Computed values

compound	space group	case	measured	method	remark	result
Na2GeO2	P2_12_12_1, orthorhombic	same cell size and shape as Na2SnO2	-	SevenNet-l3i5+D3(BJ) (machine-learned potential)	-	compression modulus 26 GPa
rutile TaO2	P42/mnm	+0.5% biaxial strain in the (001) plane	-	r²SCAN	-	DOS within ~0.2 eV of EF 0.346 states/eV per atom; energy difference ΔE with respect to the unstrained lattice 0.826 meV per atom; average of the two in-plane principal stresses (tension taken as positive) 2.673 GPa
LiC6	P6/mmm, hexagonal	+1.5% isotropic strain within the (0001) plane	-	GFN1-xTB (tight binding)	-	volume 9 A^3/atom
CrVS4	P2/m, monoclinic	+2% isotropic strain within the (001) plane	-	GGA-PBE	-	DOS within ~0.2 eV of EF 0.627 states/eV per atom; spin polarization around the Fermi energy -5.82 %; largest atomic spin magnetic moment 2.541 Bohr magnetons
cubic SrTiO3	Pm-3m, cubic	+1.5% isotropic strain within the (001) plane	unstrained SrTiO3 (perovskite, Pm-3m): smallest direct gap 3.75 eV (ellipsometry)	GW (G0W0 from LDA)	-	theoretical Eg^dir 3.661 eV
BaRuO3	Imma, orthorhombic	same cell size and shape as SrRuO3	-	GGA-PBE	-	mean NN distance 2.138 Å; average of the 5 shortest interatomic distances from the Ba site 2.791 Å
TiPt2S2Se4	-	two-dimensional structure, uniaxial strain of -2% parallel to the shortest primitive vector	-	r²SCAN	-	lattice parameter along the a axis 3.534 Å; cell length b 18.36 Å; mean NN distance 2.435 Å; distance between the outermost atomic planes 3.168 Å; min. Se–1NN distance 2.471 Å; maximum distance from Se to its first-shell neighbors 2.667 Å
B2 FeRh	-	-	saturation moment per atom 1.85 μB (CsCl-type, polycrystal, 52.0 at.% Rh; high-temperature ferromagnetic phase, extrapolated to 0 K, magnetization)	r²SCAN	-	magnetic moment per atom 2.2 μ_B/atom
CrMoN2	P4/mmm, tetragonal	-	-	GGA-PBE	doubtful	formation energy -0.2 eV/atom
alpha-SnO	P4/nmm, tetragonal	-2.25% isotropic strain within the (001) plane	unstrained SnO (tetragonal, PbO (red) type, P4/nmm): density 6.25 g/cm³; unstrained SnO (tetragonal, PbO type, P4/nmm): a = 3.799, c = 4.841 Å (X-ray powder diffraction)	PBE+D3(BJ)	-	lattice parameter along the a axis 3.751 Å; cell length c 4.823 Å; mass per unit volume 6.592 g/cc; mean NN distance 2.220 Å; min. Sn–1NN distance 2.220 Å; maximum distance from Sn to its first-shell neighbors 2.220 Å
K4ZnP2	R-3m, rhombohedral	-0.5% isotropic strain within the (0001) plane	-	HSE06@PBE	-	theoretical band gap Eg 1.6 eV
rock-salt CaO	Fm-3m	-	volume 13.92 Å³/atom (298 K, diffraction)	r2SCAN+D3(BJ)	-	volume 14 A^3/atom
ReSSe	R3m, rhombohedral	-	-	PBE+D3(BJ)	-	mass per unit volume 9.205 g/cc; mean NN distance 2.437 Å; lattice parameter along the a axis 3.133 Å; cell length c 18.92 Å; average of the 6 shortest interatomic distances from the Re site 2.474 Å
NaCrO2	C2/m, monoclinic	-	-	r²SCAN	-	largest atomic spin magnetic moment 2.828 Bohr magnetons
h-GaTe	-	-	-	LDA (VWN)	-	DOS within ~0.2 eV of EF 0.024 states/eV per atom
SnSiO4	Cmmm	+1.6% biaxial strain in the (100) plane	-	GW (G0W0 from PBE)	-	theoretical band gap Eg 3.3 eV